Calculated properties

We ran PBEsol on monoclinic aluminum niobate (under biaxial strain of +2% in the (001) plane, other dimensions fixed) and found that its lowest optical phonon at the zone centre (negative if imaginary) is 109.2 cm⁻¹, its mean electronic relative permittivity is 4.210 and its long-wavelength refractive index (mean over directions) is 2.052.
When Ta$_{4}$W$_{2}$Mo$_{3}$ (P$\bar{3}$m1) is calculated with PET-MAD-S 1.6 (machine-learned potential) (remark: without LO-TO splitting), the top optical phonon is 204 cm⁻¹.
We ran r2SCAN on BaPdGe$_{3}$ (I4mm) (-2% uniaxial deformation along [110]) and found that its volume is 22 Å³ per atom.
When Au$_{2}$AgCu (Cmmm) is calculated with PBEsol, the volume is 16 Å³ per atom.
We ran PBEsol on Li$_{3}$VS$_{2}$Se$_{2}$ (Cmm2) (remark: doubtful) and found that its hole mass (harmonic mean over directions) is 1.572 m_e.
When Hf$_{4}$AgZn (P4/mmm) is calculated with PBEsol, the volume is 19 Å³ per atom.
We ran PBEsol on Ga$_{4}$N$_{3}$As (Pmm2) (remark: without LO-TO splitting) and found that its top optical phonon is 600 cm⁻¹.
We ran HSE06 on chalcopyrite MgSiP2 (I-42d) (+1.5% shear strain between [100] and [001]) and found that its theoretical smallest direct gap is 1.983 eV. When unstrained MgSiP2 (chalcopyrite, I-42d) is measured, the band gap is 2.34 eV (UV-vis-NIR transmittance).
We ran LDA (VWN) on Ni3Sn-type Ti$_{3}$In (remark: doubtful: it includes the strain energy of another functional's geometry) and found that its energy relative to the Pm-3m structure is -2.27 meV/atom.
We ran LDA on ordered In$_{0.25}$Ga$_{0.75}$As$_{0.5}$Sb$_{0.5}$ (Pm) and found that its volume is 26 Å³ per atom.
When LaZnGaAl2 (Imm2) is calculated with mBEEF, the density of states within about 0.2 eV of the Fermi level is 0.268 states/eV per atom.
We ran r2SCAN+SOC on KNaHgF6 (P312) and found that its theoretical band gap is 0.0 eV.
When MnRhF$_{6}$ (R$\bar{3}$) (same cell size and shape as CoRhF$_{6}$) is calculated with PBEsol, the density of states within about 0.2 eV of the Fermi level is 0.641 states/eV per atom, the spin polarisation near the Fermi level is 100 % and the largest spin moment on one atom is 3.324 μB.
When ordered PdAl$_{0.75}$In$_{1.25}$ (P$\bar{4}$3m) is calculated with HSE03, the theoretical band gap is 0.0 eV.
When Sr2ZnCd3Al2Si2 (C2) is calculated with PBEsol, the density of states within about 0.4 eV of the Fermi level is 0.245 states/eV per atom.
When Mg$_{2}$AgInSe$_{4}$ (Cm) is calculated with HSE06, the volume is 27 Å³ per atom.
We ran HISS on SrCuAgGeS$_{3}$Se (P1) (remark: doubtful: this method may have relaxed the cell to another structure than the given one) and found that its hole mass (harmonic mean over directions) is 0.684 m_e.
When Fe$_{3}$Co$_{2}$Ni (P2/m) is calculated with PBEsol, the density of states within about 0.4 eV of the Fermi level is 0.971 states/eV per atom, the spin polarisation near the Fermi level is -60.16 % and the largest spin moment on one atom is 2.694 μB.
When SbTe$_{3}$Se$_{2}$ (Pm) is calculated with LDA, the energy of formation is 0.0 eV per atom.
We ran PBEsol on Ti$_{3}$Co (Immm) and found that its transverse speed of sound in a polycrystal is 3.092 km/s and its elastic Debye temperature is 424.6 K.
We ran r2SCAN on SnC$_{2}$N$_{4}$ (Pn$\bar{3}$m) (remark: without LO-TO splitting) and found that its top optical phonon is 2402 cm⁻¹.
When ordered Sc$_{0.5}$In$_{0.5}$N (I4$_{1}$/amd) is calculated with PET-MAD-S 1.6 (machine-learned potential), the volume is 12 Å³ per atom.
When BaSr2InO (P4/mmm) is calculated with SOGGA, the bulk modulus is 40 GPa.
When MgPb$_{2}$I$_{6}$ (C2/m) is calculated with MS0, the theoretical smallest direct gap is 2.952 eV.